Simulation summary

compound & symmetry & case & functional & remark & result & observed \\
\hline
MgNbRuNi & F-43m & - & LDA & - & cell volume per atom 14.1 Å³/atom & - \\
Cs2SrCd2S4 & C2/m & - & r²SCAN & - & average distance from the Cd site to its 4 nearest neighbors 2.587 Å & - \\
MnHfF6 & R-3 & on the lattice of MnTiF6 & r²SCAN & - & largest atomic spin magnetic moment 4.421 Bohr magnetons & - \\
BaCaGeBi & Pmmm & - & PET-OMAD-S (machine-learned potential) & without LO-TO splitting & highest optical phonon frequency at Γ 160 cm⁻¹ & - \\
Y$_4$AgAl$_3$ & Pmmm & - & rev-vdW-DF2 & - & formation energy -0.42 eV atom⁻¹ & - \\
wurtzite indium(III) antimonide & P6$_3$mc & +1.5% uniaxial strain along [0001] & PET-OMat-S (machine-learned potential) & without LO-TO splitting & highest optical phonon frequency at Γ 161 cm⁻¹ & unstrained InSb (F-43m): highest zone-centre phonon = 184.8 cm⁻¹ \\
GaBP$_2$ & P-4m2 & +1.2% biaxial strain in the (110) plane & GW (G₀W₀@PBE) & - & computed direct gap E$_g$,dir 1.427 eV & - \\
BeZn$_3$SeTe$_3$ & Amm2 & - & AM05+U & - & harmonic mean of the directional hole effective masses 0.268 m_0 & - \\
SrMg$_3$Cu$_2$ & P6/mmm & - & PET-OMat-S (machine-learned potential) & - & bulk modulus K 39 GPa & - \\
AlGa$_2$P$_2$Sb & Cm & - & GGA-PBEsol & doubtful & harmonic mean of the directional hole effective masses 0.184 m_0 & - \\
GaAl2As3 & P3m1 & -2% biaxial strain in the (10-10) plane & WC & - & computed direct gap E$_g$,dir 1.077 eV & - \\
As$_2$S$_3$ (diarsenic trisulfide) & Pmn2$_1$ & - & r2SCAN+D3(BJ) & - & lowest ω$_{opt}$(Γ) (< 0 if imaginary) 43.63 cm⁻¹ & - \\
ZnCrO$_4$ (zinc chromate) & P2/c & - & GGA-PBEsol & - & formation energy -1.55 eV atom⁻¹ & - \\
Cs2Li3At5 & C2/m & +1.2% biaxial strain in the (100) plane & PET-MAD-S 1.6 (machine-learned potential) & doubtful: it relaxed to a cell whose proportions differ from the given one's by over 8%; without LO-TO splitting & highest optical phonon frequency at Γ 281 cm⁻¹ & - \\
Zr$_2$TiSSe$_5$ & Cm & - & r2SCAN+D3(BJ) & without LO-TO splitting & highest optical phonon frequency at Γ 317 cm⁻¹ & - \\
TiO & P-62m & +4.5% biaxial strain in the (0001) plane & WC & - & DOS within ~0.2 eV of E$_F$ 0.161 states/eV per atom & - \\